DFT results

DFT-PBEsol gives ε-tantalum mononitride (No. 189) a mean density of states in a window of roughly ±0.4 eV centred on E$_F$ of 0.107 states/eV per atom.

revPBE predicts that gamma-nickel has a mean density of states in a window of roughly ±0.4 eV centred on E$_F$ of 1.486 states/eV per atom, a spin polarisation near the Fermi level of -66.95 % and a maximum atom-resolved spin moment of 0.659 Bohr magnetons. Experiment gives it an ordered moment of 0.62 μB (for Ni, neutron scattering).

DFT (LDA) predicts that a C$_{N}^{×}$ center in trigonal Zr$_4$Al$_2$CN (No. 164) (32 atoms/cell) has a mean density of states in a window of roughly ±0.4 eV centred on E$_F$ of 0.372 states/eV per atom.

DFT-PBE gives Si substituting for As (4-fold site) in FeNiAs4 (R-3m) (1 in 16) a mean density of states in a window of roughly ±0.4 eV centred on E$_F$ of 0.549 states/eV per atom.